{"formula": "B5N3P2", "sg": "R3m", "case": "neutral P-on-N antisite defect (site 1 of 3), 40-atom cell, from the pure elements", "xc": "PBEsol", "formation enthalpy [eV]": 1.57}
{"formula": "Pt2La2SiGe3", "sg": "Amm2", "xc": "r2SCAN", "mean interatomic distance between germanium and its 3 nearest neighbouring atoms [Å]": 2.521}
{"formula": "AlGa3P3Sb", "sg": "R3m", "case": "(11-20) face, 6.0 Å film", "xc": "HSE06", "γ_surf [J/m²]": 0.73}
{"formula": "orthorhombic TiLaO3", "case": "substitutional Sn impurity at the Ti site, 1 in 8", "xc": "r2SCAN", "unit-cell edge length a [Å]": 5.651, "cell parameter along the b axis [Å]": 7.922, "unit-cell edge length c [Å]": 5.587, "average distance from the dopant site to its 6 nearest neighbors [Å]": 2.043, "relative variation of the volume per atom [%]": 1.824}
{"formula": "NbSe5", "sg": "Cmcm", "case": "sheet, 1 layer", "xc": "BEEF-vdW", "remark": "doubtful: it includes the strain energy of another functional's geometry", "enthalpy of formation [eV/atom]": -0.34}
{"formula": "La6PS5", "sg": "C2/m", "xc": "PBEsol", "lowest zone-center optical phonon frequency (negative if imaginary) [cm⁻¹]": 93.01}
{"formula": "Sn3GeSi2", "sg": "Cm", "case": "substitutional Pb impurity at the Sn site (site 2 of 6), 1 in 18", "xc": "HSE06", "calculated max. energy gap near E_F [eV]": 0.515, "calculated energy separation between the highest filled and lowest empty states [eV]": 0.515}
{"formula": "BaIrIn2 intermetallic", "sg": "R3m", "case": "(11-20) face, 7.0 Å film", "xc": "HSE06", "calculated band gap [eV]": 0.00}
{"formula": "MgGeN2", "sg": "I-42d", "case": "substitutional As impurity at the N site, 1 in 20", "xc": "WC", "calculated max. energy gap near E_F [eV]": 1.797, "calculated energy separation between the highest filled and lowest empty states [eV]": 1.797, "measured": "MgGeN2 (Pna21): band gap 4.28 eV (film, optical transmittance)"}
{"formula": "ordered InP0.6Sb0.4", "sg": "C2", "xc": "HSE06", "calculated max. energy gap near E_F [eV]": 0.761, "calculated energy separation between the highest filled and lowest empty states [eV]": 0.761}
{"formula": "CdCu2SiS2Te2", "sg": "C2", "case": "substitutional As impurity at the Te site, 1 in 8", "xc": "HSE06", "remark": "doubtful: it includes the strain energy of another functional's geometry", "ΔE_sub [eV]": 1.24}
{"formula": "La3GeN", "sg": "P4/mbm", "case": "(100) face, 10.5 Å film", "xc": "HSE06", "workfunction [eV]": 2.03}
{"formula": "Sc6Se5S", "sg": "C2/m", "case": "neutral Sc vacancy (site 2 of 2), 36-atom cell, from the pure elements", "xc": "r2SCAN", "formation enthalpy [eV]": 1.05}
{"formula": "GaAl2BAs4", "sg": "R3m", "case": "Sn substituting for Ga, 1 in 4", "xc": "r²SCAN+D3(BJ)", "calculated max. energy gap near E_F [eV]": 0.562, "calculated energy separation between the highest filled and lowest empty states [eV]": 0.000}
{"formula": "Cu4ZnAl3 intermetallic", "sg": "Pmma", "case": "substitutional Sn impurity at the Al site (site 1 of 3), 1 in 12", "xc": "r²SCAN-L", "electronic DOS in a window of about ±0.4 eV centered on the Fermi energy [states/eV per atom]": 0.217}
{"formula": "La3Zn8GaIn3 intermetallic", "sg": "P-1", "case": "middle pair", "xc": "r²SCAN+SOC", "remark": "doubtful: it includes the strain energy of another functional's geometry", "pair interaction energy E_int (negative values indicate attraction) [eV]": 0.036}
{"formula": "Rh12CoNi3 intermetallic", "sg": "P4/mmm", "case": "substitutional Ir impurity at the Rh site (site 1 of 5), 8.33% Ir", "xc": "r2SCAN", "electronic DOS in a window of about ±0.4 eV centered on the Fermi energy [states/eV per atom]": 1.085, "spin polarisation in the vicinity of the Fermi level [%]": -20.39, "maximum atom-resolved spin moment [μ_B]": 2.132}
{"formula": "platinum nickel silicide (Pt6Ni5Si)", "sg": "Cmmm", "xc": "LDA", "net magnetic moment μ [μ_B/atom]": 0.30}
{"formula": "tungsten vanadium sulfide (WVS4)", "sg": "P-3m1", "case": "substitutional Cr impurity at the vanadium site, 1 in 6", "xc": "r²SCAN+D3(BJ)", "ΔE_sub [eV]": 1.07}
{"formula": "CaLaRh2", "sg": "P4/mmm", "case": "neutral Rh vacancy, 32-atom cell", "xc": "r2SCAN", "average outward displacement of the defect's nearest neighbors [Å]": -0.002, "maximum host-atom displacement [Å]": 0.072}
{"formula": "platinum iron nickel silicide (Pt2FeNi2Si2)", "sg": "C2/m", "xc": "r2SCAN", "electronic DOS in a window of about ±0.4 eV centered on the Fermi energy [states/eV per atom]": 0.520, "spin polarisation in the vicinity of the Fermi level [%]": -27.02, "G_VRH [GPa]": 62.87, "E_VRH [GPa]": 171.1, "maximum atom-resolved spin moment [μ_B]": 2.807, "Pt2Ni3Si2–Pt2Fe3Si2 mixing energy (C2/m endmembers as reference) [meV/atom]": 23.14}
{"formula": "WSTe", "case": "neutral W-on-Te antisite defect in a sheet, 48-atom cell, from the pure elements", "xc": "r2SCAN", "formation enthalpy [eV]": 4.96}
{"formula": "fergusonite YNbO4", "sg": "C2/c", "case": "Mo substituting for Y, 1 in 4", "xc": "PBEsol", "remark": "doubtful: differences from other cells or methods may come from unequal k-meshes, smearings or other settings", "maximum atom-resolved spin moment [μ_B]": 1.690}
{"formula": "Cu12AlAg3 intermetallic", "sg": "Immm", "xc": "EAM (force field)", "remark": "doubtful: it relaxed to a cell whose proportions differ from the given one's by over 8%", "average volume per atom [A^3/atom]": 13.5}